Simulation summary

crystal, space group, system, functional, mean atomic volume [Å3/atom], experiment
SnHg3S4, Amm2, -, PBEsol, 27.1, -
Au3Cu2, R-3m, -, TM, 15.1, -
Fe₃Pt₂Ni, P3m1, -, r2SCAN, 13.2, -
TiIr5, F-43m, -, SevenNet-l3i5 (machine-learned potential), 15.8, -
Pb₃CdS₄, P4/mmm, P4mm order, PBEsol, 24.4, -
Pb₃CdSe₄, I4/mmm, at 6 GPa, LDA, 24.2, -
NbIrSi, Imma, -, PBEsol, 14.5, NbIrSi (Pnma): volume 14.76 Å³/atom (diffraction)
ReRh₅Ni₂, I4/mmm, -, PBEsol, 12.9, -
ZrTa₄Mo, Amm2, -1.5% biaxial strain in the (010) plane, r2SCAN, 18.1, -
Co4PdPt, Cm, spins ferromagnetic, r2SCAN, 12.5, -
Cs2K2CdAsP, R-3m, R-3m order with 0% unlike pairs, r2SCAN, 42.4, -
CsAuSe2, P4/mbm, at 1 GPa, HSE06, 31.9, -
MgZn3STe3, Amm2, -, PBEsol, 26.8, -
HfSe, P6₃/mmc, -, LDA, 18.2, -
PdPt₂AgO₆, Cmmm, -, AM05, 11.6, -
TiCu₄Cd, F4̄3m, -, LDA, 12.9, -